Simulation summary

* BaPbCl6 [R-3m]: PBEsol ΔE_f -1.36 eV atom⁻¹
* AlN (aluminium nitride) [Fm-3m, No. 225], +2% axial strain in the [111] direction: PBEsol+D3 computed lowest direct bandgap 5.445 eV; vs expt.: AlN (F-43m): smallest direct gap = 5.93 eV (film, spectroscopic ellipsometry)